Simulation summary

CuSi2P3 in Cc, No. 9
functional: HSE06+D3
formation energy: -0.26 eV atom⁻¹

SbOF in P2_12_12_1, No. 19
functional: r2SCAN+D4
formation energy: -1.90 eV atom⁻¹

YZnAsO in P4/nmm, No. 129
functional: r2SCAN+rVV10
net magnetic moment μ: 0.00 Bohr magnetons per atom

KInTe2 in I4/mcm, No. 140
functional: r2SCAN+rVV10
calculated E_g^dir: 1.54 eV

CaPd2Sn in Fm-3m, wavelength: 633, thickness: 10
functional: PBE, from the optical spectrum
Drude plasma energy ħω_p: 6.17 eV

NaPb2Br5 in I4/mcm, No. 140
functional: r2SCAN+rVV10
net magnetic moment μ: 0.00 Bohr magnetons per atom

stannite Cu2HgGeS4 in I-42m
functional: DFT-r2SCAN
ε_s: 15.4

Hg3SnF6 in P21/c
functional: r2SCAN with independent particles and HSE06's gap
independent-particle electronic dielectric constant: 3.70
V_d: 8.0
variation of the optical absorption onset with polarisation: 0.07 eV
α(589 nm): 0.00 per μm

KCuH3 in Pm-3m
functional: DFT-r2SCAN
average volume per atom: 10.0 Å3/atom

SrHgGeSe4 in Ama2, No. 40
functional: r2SCAN+rVV10
average volume per atom: 27.8 Å3/atom
observed: volume = 27.61 Å³/atom (293 K, diffraction)

BaNdO(BO3) in Pm, No. 6
functional: DFT-HSE06
remark: 4f levels left out
calculated bandgap energy: 4.83 eV

half-Heusler TiCoSb
functional: DFT-HSE06
calculated E_g^dir: 2.40 eV